Simulation summary

Within CHGNet 0.3.0 (machine-learned potential), BaRu2SiP (#107) (-1% uniaxial deformation along [001]) is found to have a cell volume per atom of 21 Å³/atom. Within rVV10, C8H20Cu2I2N4S4 (#2) (at a pressure of 0.5 GPa) is found to have a cell volume per atom of 12 Å³/atom. Measurements on C8H20Cu2I2N4S4 (P-1) at ambient pressure find a volume of 12.75 Å³/atom (296 K, diffraction). Within MACE-MPA-0 (machine-learned potential), LiCN (#59) is found to have a cell volume per atom of 11 Å³/atom. In the lab, LiCN (Pnma) shows a volume of 17.69 Å³/atom (diffraction). Within PET-OMat-S (machine-learned potential), LaCoIr4 (#65) (at a pressure of 10 GPa) is found to have a cell volume per atom of 16 Å³/atom. Hf6VSb2 (#189) (at a pressure of 1.5 GPa) was studied in DFT (PBEsol), where its cell volume per atom equals 20 Å³/atom. Within DFT (r2SCAN), EuCu (#194) is found to have a cell volume per atom of 27 Å³/atom. Within DFT (PBE), TmCr2Mn2Fe8 (#71) is found to have a cell volume per atom of 12 Å³/atom. Within GAM, MgV2B6 (#191) is found to have a cell volume per atom of 8 Å³/atom. MgCd2ZnSe4 (#111) was studied in PET-MAD-S 1.6 (machine-learned potential), where its cell volume per atom equals 27 Å³/atom. Ga3B5N6Sb2 (Pm) (at 2.5 GPa) was studied in PET-MAD-S 1.6 (machine-learned potential) (remark: doubtful: it relaxed to a cell whose proportions differ from the given one's by over 8%), where its cell volume per atom equals 13 Å³/atom. Within SevenNet-0 (machine-learned potential), SnSi2O6 (C222) (C222 order with 33% unlike pairs) is found to have a cell volume per atom of 16 Å³/atom. Within DFT (r2SCAN), ordered Hf0.75Zr0.25O2 (#166) (at a pressure of 5 GPa) is found to have a cell volume per atom of 11 Å³/atom.